Calculated properties

formula  symmetry  method  volume [Å³/atom]  experimental value
Sb2H8IBr  P4mm  PET-OMAD-S+D3(BJ) (machine-learned potential)  14.4  -
Hg2Cd3S2Te3  R3m  r²SCAN+D3(BJ)  30.7  -
Sn3HgSbP  P21/m  SevenNet-l3i5 (machine-learned potential)  29.0  -
Sn2Ag2Ca  Fmmm  HSE  24.7  -
molybdenum diarsenide  P21  PET-OMat-S (machine-learned potential)  17.3  MoAs2 (C2): volume = 16.77 Å³/atom (diffraction)
IrCrHf2  P4/mmm  AM05  16.3  -
AlHf6As2  P-62m  r²SCAN  19.5  -
CoNbHfGe2  C2/m  r²SCAN  15.6  -
NiRb3O2  P42/mnm  GGA-PBEsol  23.4  -
Ba7Sb4O  C2/m  SevenNet-l3i5 (machine-learned potential)  44.6  -
cadmium bromide  R-3m  r²SCAN+D3(BJ)  29.0  -
Al6Ga2N6AsP  Cm  r²SCAN  12.9  -
Co3Si  I4/mmm  GGA-PBEsol  10.3  -
Sn2Ge3Se4Te  Cm  r²SCAN  26.6  -
Cd3Hg9S10Se2  Pm  r²SCAN  26.6  -
CdZnSb2Te4Cl2  C2/m  PET-MAD-S 1.6 (machine-learned potential)  30.8  -
YCaTeSe  R3m  GGA-PBEsol  26.4  -
Au3HgPt4Zr  Fmm2  GGA-PBEsol  16.6  -
Fe4NbZr  F-43m  PET-OMat-S (machine-learned potential)  13.9  -
Ag3Au3Mg2  Immm  r²SCAN  17.5  -
AlGa4N2AsP2  Pm  GGA-PBEsol  16.9  -
Pd3Te3Se  Cm  r²SCAN+D3(BJ)  22.2  -
AlCoRh2  P3m1  GGA-PBEsol  12.7  -
Sc5Co4Cu  P4/mmm  r²SCAN+rVV10  15.2  -